ZrCd (P4/nmm, No. 129) by r²SCAN => net magnetization 0.0 μ_B/atom
CeCoC$_2$ (Cc, No. 9) by r²SCAN => formation energy from the elements -0.3 eV per atom
Cs$_2$Na$_2$TiTe$_4$ (C222, No. 21) by r2SCAN+rVV10 => theoretical band gap 1.5 eV
MnFeB2 (Pmc21) by GGA-PBE => largest atomic magnetic moment 1.71 μB, saturation magnetization 1.14 T, absolute spin polarisation at the Fermi level 64 %, E(lowest non-FM order) − E(FM) 75 meV per magnetic atom [measured: MnFeB2 (alloy, Pnma): saturation moment per atom = 0.6816 μB (magnetometry)]
CsSb$_2$S$_4$ (P$\bar{1}$, No. 2) by the RPA on the volume (on PBEsol's orbitals) => V$_{RPA}$ 28.06 Å³ per atom
δ-hafnium nitride by r²SCAN => crystal density 13.80 g/cm³, cohesive energy 7.45 eV per atom, DOS at E$_F$ 0.30 per eV per atom [measured: density = 13.7 g/cm³ (cubic, approximate), cohesive energy = 371 kcal/mol, or 8.04 eV per atom]
NaHg$_4$F$_5$ (Aem2, No. 39) by PET-MAD, harmonic (on a structure that the potential relaxed and DFT didn't) => lowest Γ-point optical phonon frequency from a machine-learned potential (negative if imaginary) -42 1/cm, ML-potential frequency of the top Gamma-point phonon excluding the LO shift 425 1/cm, lowest phonon frequency at cell-doubling wavevectors from a machine-learning potential (negative if imaginary) -44 1/cm, imaginary soft-mode frequency from an ML potential (most negative value, 0 if none) -44 1/cm, MLIP maximum phonon frequency 425 1/cm
CsNa$_3$CdTe$_3$ (Pmm2, No. 25) by HSEsol => theoretical minimum direct energy gap 1.45 eV, crystal density 4.17 g/cm³, ΔE vs. competing phases 63 meV atom⁻¹
CaLa$_3$Ni$_4$O$_{12}$ (P$\bar{4}$2m, No. 111) by r²SCAN => average volume per atom 11 Å³ per atom
Na$_5$InO$_4$ (Pmmn, No. 59) by GGA-PBE => net magnetization 0.0 μ_B/atom
TbTa2B6 (P6/mmm) by GGA-PBE => K$_0$ 253 GPa
NaYZrS$_4$ (P2/m, No. 10) by the RPA on the volume (on PBEsol's orbitals) => V$_{RPA}$ 23.58 Å³ per atom